{"compound": "AlBIn₂N₄", "space_group": "Pm, No. 6", "method": "r²SCAN", "length of lattice vector a [angstrom]": 5.018, "cell length b [angstrom]": 3.198, "c [angstrom]": 5.711, "calculated density [g/cc]": 5.863, "nearest-neighbor distance averaged over all atoms [angstrom]": 1.799, "interaxial angle β in the conventional cell [deg]": 91.52}
{"compound": "Al₃Ru₇", "space_group": "C2/m, No. 12", "system": "pressure: 4 GPa", "method": "r²SCAN", "length of lattice vector a [angstrom]": 12.47, "cell length b [angstrom]": 4.297, "c [angstrom]": 5.170, "calculated density [g/cc]": 9.761, "nearest-neighbor distance averaged over all atoms [angstrom]": 2.540, "shortest Ru nearest-neighbour distance [angstrom]": 2.518}
{"compound": "C2H6O6", "space_group": "P21/c", "method": "HSE06+D3", "length of lattice vector a [angstrom]": 5.785, "c [angstrom]": 11.61, "calculated density [g/cc]": 1.821, "nearest-neighbor distance averaged over all atoms [angstrom]": 1.119, "interaxial angle β in the conventional cell [deg]": 105.2, "shortest O nearest-neighbour distance [angstrom]": 1.002, "experiment": "a = 6.121, c = 11.89 Å (298 K, powder X-ray diffraction, on the paper's own axes)"}
{"compound": "Ag₃BiCsRb₂Sb", "space_group": "R3m, No. 160", "method": "GGA-PBEsol", "length of lattice vector a [angstrom]": 6.380, "c [angstrom]": 23.03, "calculated density [g/cc]": 5.879, "nearest-neighbor distance averaged over all atoms [angstrom]": 3.124}
{"compound": "Al₃ReSi₂Zr₃", "space_group": "P6̄2m, No. 189", "system": "under uniaxial strain of +2% in the [0001] direction", "method": "r²SCAN", "length of lattice vector a [angstrom]": 6.565, "c [angstrom]": 4.193, "calculated density [g/cc]": 6.335, "nearest-neighbor distance averaged over all atoms [angstrom]": 2.655, "shortest Si nearest-neighbour distance [angstrom]": 2.567, "largest Si–ligand distance in the first coordination shell [angstrom]": 2.864}
{"compound": "Hf3Ti2Se9Te", "space_group": "P3m1", "system": "-1.5% uniaxial strain along [11-20]", "method": "r²SCAN+D3(BJ)", "length of lattice vector a [angstrom]": 3.687, "c [angstrom]": 31.07, "calculated density [g/cc]": 6.732, "nearest-neighbor distance averaged over all atoms [angstrom]": 2.622, "shortest Te nearest-neighbour distance [angstrom]": 2.785, "largest Te–ligand distance in the first coordination shell [angstrom]": 2.798}
{"compound": "CH3N3O2S", "space_group": "P-1", "method": "r²SCAN+D3(BJ)", "length of lattice vector a [angstrom]": 5.598, "cell length b [angstrom]": 5.936, "c [angstrom]": 7.413, "calculated density [g/cc]": 1.811, "nearest-neighbor distance averaged over all atoms [angstrom]": 1.214, "experiment": "a = 5.624, b = 5.95, c = 7.633 Å (single crystal, 120 K, single-crystal X-ray diffraction, on the paper's own axes)"}
{"compound": "C₈H₇BrO₂", "space_group": "P1̄, No. 2", "system": "pressure: 8 GPa", "method": "r²SCAN+D3(BJ)", "length of lattice vector a [angstrom]": 6.641, "cell length b [angstrom]": 6.719, "c [angstrom]": 7.276, "calculated density [g/cc]": 2.487, "nearest-neighbor distance averaged over all atoms [angstrom]": 1.180, "shortest C nearest-neighbour distance [angstrom]": 1.073, "experiment": "C8H7BrO2 (P-1): a = 7.11, b = 7.747, c = 7.835 Å (single crystal, 173 K, single-crystal X-ray diffraction, on the paper's own axes)"}